SnGeS3 in P21/c / PBE / energy of formation -0.39 eV/atom
KEuGeS4 in P21 / PBE0 / net moment 0.86 μB/atom
Ba3Er2P4S16 in Pbcn / rVV10 / volume 25.0 Å³/atom; vs experiment: volume = 24.56 Å³/atom (293 K, diffraction)
NiSO4 in Cmcm / vdW-DF3-opt2 / spin moment of Ni 1.56 μB; vs experiment: ordered moment = 2.1 μB (CrVO4 type, for Ni, neutron diffraction)
scheelite-type HfGeO4 / MS2 / bulk modulus 245 GPa; vs experiment: bulk modulus = 242 GPa (high-pressure angle-dispersive powder X-ray diffraction)
UO2 in Fm-3m / HSE06+D3 / lattice constant a 5.419 Å; vs experiment: a = 5.471 Å (fluorite)
γ-InSe in R3m / r2SCAN+D4 / energy of formation -0.67 eV/atom; vs experiment: formation enthalpy = -118 kJ/mol (at 298 K)
rock salt NaCl / r2SCANh / electronic permittivity 2.38; vs experiment: electronic permittivity = 2.32 (squared refractive index extrapolated from visible to infinite wavelength)
delta-CsPbI3 / SCAN / energy of formation -1.13 eV/atom; vs experiment: formation enthalpy = -538.9 kJ/mol (solution calorimetry in DMSO)
ilmenite NiTiO3 / PBE+D3 (remark: D3 may have made this false) / static permittivity 25.4; vs experiment: static permittivity = 18 (ceramic)
EuGa2Se4 in Fddd / r2SCAN+D3 / spin moment of Eu 6.90 μB
Ba4B11O20F in Cmc21 / vdW-DF2 / lattice constant a 19.157 Å / lattice constant b 10.923 Å / lattice constant c 8.787 Å; vs experiment: a = 18.811, b = 10.715, c = 8.603 Å (296 K, diffraction, on the paper's own axes)